Gd2CuAuGe2 in Cm was studied in r2SCAN, where its bulk modulus B equals 91 GPa.
K2Y2ZnO5 in P3m1 was studied in HSE06, where its calculated min. direct gap equals 4.08 eV, its theoretical density equals 4.38 g/cm^3 and its energy above the lowest-energy combination of other phases equals 22 meV atom⁻¹.
Within r2SCAN, PdCu2Au2 in I4/mmm is found to have a mean atomic volume of 14.6 Å³ per atom.
Within PBEsol+DMFT at 600 K with a fixed double counting, Co8Ni3Cu3 in P4/mmm is found to have a share of the density of states projected onto magnetic ions at the poorer gap edge in dynamical mean-field theory (0 if there is no gap or a wide band sets it) of 0.0 %.
Within r2SCAN+rVV10, Ta2CSe2 in R-3m is found to have a mean atomic volume of 17.4 Å³ per atom.
Within PBE, vanadium sesquioxide in Cmc2_1 is found to have a magnetic moment per atom of 0.80 μB/atom.
Within r2SCAN, Ti4TaSi3 in I4/mcm is found to have a theoretical density of 6.12 g/cm^3, an energy above the lowest-energy combination of other phases of 37 meV atom⁻¹, an E_coh of 5.83 eV/atom and a DOS at the Fermi level of 0.71 per eV per atom.
ZrFe6Ga6 in Immm was studied in r2SCAN, where its enthalpy of formation equals -0.27 eV/atom.
RbCdSb in P-6m2 was studied in HSEsol, where its magnetic moment per atom equals 0.00 μB/atom.
Within r2SCAN, V2SiB2 in P6_3/mmc is found to have a maximum magnetic moment on an individual atom of 0.73 μB, a spontaneous magnetization of 0.43 T, an abs(P(EF)) of 22 % and a lowest energy among non-FM spin configurations, referenced to FM of 13 meV per magnetic atom.
Within r2SCAN+rVV10, CuTeI in P41 is found to have a mean atomic volume of 30.3 Å³ per atom.
Within r2SCAN+rVV10, HfZr2O5Te in Pmmn is found to have a calculated energy band gap of 0.93 eV.
NiBe3 in I4/mmm (no spin) was studied in r2SCAN, where its theoretical density equals 4.26 g/cm^3, its E_coh equals 4.30 eV/atom and its DOS at the Fermi level equals 0.23 per eV per atom.
In the lab, TlCl (Pm-3m) shows a bulk modulus of 23.6 GPa. Within r2SCAN+rVV10, B2 thallium chloride is found to have a bulk modulus B of 32 GPa.
LiAl(CN2)2 in Pnnm was studied in PBEsol, where its theoretical density equals 2.41 g/cm^3.
Within r2SCAN, SrCa2MoO6 in P2_1/c is found to have an enthalpy of formation of -2.87 eV/atom.
Within HSE06, sodium hexafluoroaluminate in P2_1/c is found to have a calculated min. direct gap of 9.27 eV.
Within r2SCAN, Tm2O2(CN2) in P-3m1 is found to have a theoretical density of 7.37 g/cm^3 and an energy above the lowest-energy combination of other phases of -60 meV atom⁻¹.
Experimentally, CaO (Fm-3m) has a density of 3.4 g/cm³ (298 K). Experimentally, CaO (phase not stated) has a smallest direct gap of 6.93 eV (85 K, from exciton states). CsCl-type calcium oxide was studied in r2SCAN0, where its calculated min. direct gap equals 5.93 eV, its theoretical density equals 3.86 g/cm^3 and its energy above the lowest-energy combination of other phases equals 486 meV atom⁻¹.
Y4NiSb4 in Immm was studied in r2SCAN, where its magnetic moment per atom equals 0.00 μB/atom.
In experiments on MgWO4 (P2/c), the density is 6.89 g/cm³. magnesium tungstate in F-43m was studied in r2SCAN, where its theoretical density equals 2.88 g/cm^3, its energy above the lowest-energy combination of other phases equals 104 meV atom⁻¹ and its E_coh equals 6.06 eV/atom.
AgGaI4 in Pmn2_1 was studied in r2SCAN+rVV10, where its enthalpy of formation equals -0.48 eV/atom.
Ba3Nb2Mo2O12 in P4/mmm was studied in r2SCAN, where its enthalpy of formation equals -2.83 eV/atom.
When Co3O4 (Fd-3m) is measured, the volume is 9.43 Å³/atom (301 K, diffraction). cobalt(II,III) oxide in Fd-3m was studied in r2SCAN+U+rVV10, where its mean atomic volume equals 9.4 Å³ per atom.
RbCoO2 in I-42d was studied in HSE06, where its calculated energy band gap equals 2.84 eV.
Measurements on CsMnI3 (P63/mmc) find a volume of 40.42 Å³/atom (diffraction). CsMnI3 in P63/mmc was studied in PBE, where its mean atomic volume equals 42.3 Å³ per atom.
Within r2SCAN, Mn3FeGaS6 in P3m1 is found to have a maximum magnetic moment on an individual atom of 4.30 μB, a spontaneous magnetization of 0.00 T and a lowest energy among non-FM spin configurations, referenced to FM of -161 meV per magnetic atom.
Within r2SCAN, YFe2O4 in P2/c is found to have a maximum magnetic moment on an individual atom of 3.61 μB, a spontaneous magnetization of 0.00 T and a lowest energy among non-FM spin configurations, referenced to FM of -45 meV per magnetic atom.
Within r2SCAN, Lu3AuN in Pm-3m is found to have an enthalpy of formation of -1.15 eV/atom.
Within an optimally tuned hybrid (PBE-based, with a spin-orbit correction), LuSBr in Pmmn is found to have a calculated energy difference ΔEg between the smallest direct and fundamental band gaps using the optimally tuned (OT) hybrid of 0.00 eV.
GdMnO4 in I4_1/a was studied in PBE, where its maximum magnetic moment on an individual atom equals 6.83 μB, its spontaneous magnetization equals 0.00 T and its lowest energy among non-FM spin configurations, referenced to FM equals -11 meV per magnetic atom.
NaBeCl3 in P-1 was studied in r2SCAN0, where its enthalpy of formation equals -1.85 eV/atom.